First-principles data

monoclinic aluminum niobate was studied in HISS, where its computed widest gap in the density of states around E_F equals 6.019 eV and its computed occupied-unoccupied gap equals 6.019 eV.

Within hybrid DFT (HSE06), a neutral V_Re center in LiLa2ReO6 in No. 14 (supercell size: 40 atoms) is found to have a computed widest gap in the density of states around E_F of 2.054 eV, a computed occupied-unoccupied gap of 0.274 eV, a total magnetization of the cell of 1 μB and a largest atomic spin magnetic moment of 0.464 μB.

Within TASK, a neutral V_Cd center in CdZnSe2 in No. 31 (supercell size: 32 atoms) (remark: doubtful: the moment doesn't fit the electron count, so bands are partly filled on this k-mesh) is found to have a computed widest gap in the density of states around E_F of 2.327 eV and a computed occupied-unoccupied gap of 0.000 eV. In the lab, undoped CdZnSe2 (alloy, F-43m) shows a band gap of 2.1 eV (experimental value quoted from Adachi's 2009 compilation).

Tl11HgNb4S16 in No. 119 was studied in DFT (PBEsol), where its computed widest gap in the density of states around E_F equals 1.119 eV and its computed occupied-unoccupied gap equals 0.066 eV.

In2Ga3N5 in No. 119 was studied in r²SCAN+D3(BJ), where its computed widest gap in the density of states around E_F equals 0.902 eV and its computed occupied-unoccupied gap equals 0.902 eV. Measurements on In2Ga3N5 (alloy, P63mc) find a band gap of 2.05 eV (film, optical transmission).

A Ti_Sc center (site 1 of 2) in scandium(III) sulfide in No. 70 (1/16 substitution) was studied in DFT (r2SCAN), where its computed widest gap in the density of states around E_F equals 0.926 eV and its computed occupied-unoccupied gap equals 0.145 eV. Experimentally, undoped Sc2S3 (Fddd) has a band gap of 2.8 eV.

A P_Si center (site 7 of 9) in Ge7Si9 in No. 8 (5.56% P doping) was studied in DFT (PBEsol), where its computed widest gap in the density of states around E_F equals 0.293 eV and its computed occupied-unoccupied gap equals 0.000 eV.

A neutral Ca_Sr center in SrCaSi in No. 216 (supercell size: 24 atoms) was studied in HSE03, where its computed widest gap in the density of states around E_F equals 0.717 eV and its computed occupied-unoccupied gap equals 0.717 eV.

BSiPN4 in R3 was studied in HLE17, where its computed widest gap in the density of states around E_F equals 4.915 eV and its computed occupied-unoccupied gap equals 4.915 eV.

Within GW (G₀W₀@HSE06), P substituting for N (next to 2 Ge and 2 Si) in SnGe2Si3N8 in Imm2 (1 in 16) is found to have a computed widest gap in the density of states around E_F of 2.053 eV and a computed occupied-unoccupied gap of 2.053 eV.

Within HISS, Lu2ZnO4 in C2/m is found to have a computed widest gap in the density of states around E_F of 5.235 eV and a computed occupied-unoccupied gap of 5.235 eV.

Within hybrid DFT (HSE06), Zn substituting for Al (site 4 of 4) in InAl2P3 in P3m1 (1 in 16) is found to have a computed widest gap in the density of states around E_F of 1.929 eV and a computed occupied-unoccupied gap of 0.000 eV.

Within vdW-DF-cx, SrAg6F8 in No. 148 is found to have a computed widest gap in the density of states around E_F of 0.746 eV and a computed occupied-unoccupied gap of 0.746 eV.

A Ga_Pb center in lead zirconate in No. 74 (1/8 substitution) was studied in DFT (r2SCAN), where its computed widest gap in the density of states around E_F equals 1.171 eV and its computed occupied-unoccupied gap equals 1.029 eV.

Within DD-PBE0, cubic pyrochlore calcium pyrotantalate is found to have a computed widest gap in the density of states around E_F of 4.211 eV and a computed occupied-unoccupied gap of 4.211 eV.

A Pb_Tl center (6-fold site) in thallium molybdate in No. 5 (1/8 substitution) was studied in DD-PBE0, where its computed widest gap in the density of states around E_F equals 3.082 eV, its computed occupied-unoccupied gap equals 1.231 eV, its total magnetization of the cell equals 1 μB and its largest atomic spin magnetic moment equals 0.152 μB.

A neutral V_Se center (site 1 of 3) in Hg3Se2Te in No. 25 (supercell size: 24 atoms) was studied in hybrid DFT (HSE06), where its computed widest gap in the density of states around E_F equals 0.357 eV and its computed occupied-unoccupied gap equals 0.357 eV.

Within hybrid DFT (HSE06), a neutral V_Hg center in a sheet of mercuric iodide (supercell size: 24 atoms) is found to have a computed widest gap in the density of states around E_F of 2.381 eV and a computed occupied-unoccupied gap of 2.381 eV.

Within DFT (r2SCAN), a Te_S center (site 5 of 5) in HgZn5S5Se in No. 156 (1/20 substitution) is found to have a computed widest gap in the density of states around E_F of 1.413 eV and a computed occupied-unoccupied gap of 1.413 eV.

A P_N center (next to 3 Mg and 2 Ta) in Mg2TaN3 in No. 15 (1/24 substitution) was studied in hybrid DFT (HSE06), where its computed widest gap in the density of states around E_F equals 2.316 eV and its computed occupied-unoccupied gap equals 2.316 eV.

Within hybrid DFT (HSE06), Cs2CaSe2 in C2/c is found to have a computed widest gap in the density of states around E_F of 3.217 eV and a computed occupied-unoccupied gap of 3.217 eV.

A N_C center in YAlCO in No. 186 (1/8 substitution) was studied in rMGGAC, where its computed widest gap in the density of states around E_F equals 1.702 eV and its computed occupied-unoccupied gap equals 0.000 eV.

Within DFT (PBEsol), a neutral Cu interstitial in LaZnF5 in C2/c (28-atom cell) is found to have a computed widest gap in the density of states around E_F of 1.665 eV and a computed occupied-unoccupied gap of 0.313 eV.

Rh substituting for Se (site 2 of 2) in gamma-InSe in R3m (1 in 14) was studied in DFT (r2SCAN), where its computed widest gap in the density of states around E_F equals 0.922 eV and its computed occupied-unoccupied gap equals 0.000 eV. When undoped InSe (rhombohedral, R3m) is measured, the band gap is 1.32 eV (indirect).